Q: What does GFN1-xTB (tight binding) give for Bi₅SbSe₃Te₃ in No. 156?
A: The G_VRH is 14.05 GPa, the modulus of elasticity (Hill average) is 39.30 GPa, the C11 is 85.42 GPa, the C12 is 54.59 GPa, the C13 is 56.25 GPa and the C33 is 78.07 GPa.

Q: What does DFT (PBEsol) give for TaNbO₅ in No. 107 (at 6 GPa)?
A: The average volume per atom is 18 Å³ per atom.

Q: What does hybrid DFT (HSE06) give for a 2D sheet of ordered W₀.₅Mo₀.₅Se₂ (under an in-plane biaxial strain of -1%)?
A: The computed min. direct gap is 2.048 eV.

Task: estimate the rev-vdW-DF2 result for Al2NP in P-6m2.
Answer: direction-averaged hole mass mh (harmonic mean) 1.319 m_0

Task: estimate the DFT (LDA) result for PbBr₂ in No. 64 (under biaxial strain of -1% in the (001) plane) (remark: without LO-TO splitting).
Answer: maximum zone-center phonon frequency (no LO-TO splitting) 158 cm-1

Task: estimate the TPSS result for SrTiO₃ in No. 99 (remark: doubtful).
Answer: average volume per atom 12 Å³ per atom
As measured, SrTiO3 (Pm-3m) has a volume of 11.91 Å³/atom (diffraction).

Q: What does GW (G0W0 from PBE) give for zinc-blende BP?
A: The computed E_gap is 1.9 eV.
When it is measured, the band gap is 2.02 eV.

Q: What does DFT (LDA) give for CaF2-type PtGa₂ (remark: doubtful: it includes the strain energy of another functional's geometry)?
A: The E_form is -0.6 eV/atom.

Q: What does DFT (PBE) give for Cu in No. 225 (remark: doubtful: it includes the strain energy of another functional's geometry)?
A: The energy relative to bcc is -38.57 meV/atom.

Task: estimate the PBE0@PBE result for Sr₂HfSnO₆ in No. 123 (at 5 GPa).
Answer: computed E_gap 5.5 eV

Task: estimate the DFT (PBEsol) result for Sr2TiMnO6 in P4/mmm.
Answer: D_calc 5.515 g/cc, average nearest-neighbour interatomic distance 2.058 Å, unit-cell parameter a 5.404 Å, length of lattice vector c 3.856 Å and mean distance between the manganese site and the 6 closest atoms 1.895 Å

Task: estimate the PET-OMat-S+D3(BJ) (machine-learned potential) result for MgO in No. 225 (under biaxial strain of +3% in the (111) plane).
Answer: E(ε) − E(0) 19.25 meV/atom and ⟨σ∥⟩ (tension positive) 10.58 GPa

Q: What does PET-OMat-S (machine-learned potential) give for ordered Ba₀.₅Sr₀.₅In₂Sb₂ in No. 164?
A: The G_VRH is 18.42 GPa, the modulus of elasticity (Hill average) is 46.70 GPa, the C11 is 60.81 GPa, the C12 is 23.75 GPa, the C13 is 20.71 GPa and the C33 is 51.22 GPa.

Q: What does r2SCAN+rVV10 give for Ta₂Si₄C₅Ge in No. 156?
A: The computed E_gap is 0.0 eV.

Task: estimate the RPBE result for LaOs₃Pb₂ in No. 191.
Answer: density of states N(E) averaged over approximately EF ± 0.2 eV 1.240 states/eV per atom, spin polarization near EF -6.33 % and maximum local spin moment 0.198 Bohr magnetons

Task: estimate the DFT (PBE) result for ordered AlAs₀.₂₅P₀.₇₅ in No. 215.
Answer: lowest zone-center optical phonon frequency (negative if imaginary) 120.5 cm-1, average ε∞ 8.457, zero-frequency electronic refractive index (directional average) 2.908 and signed birefringence (nε − nω) 0.000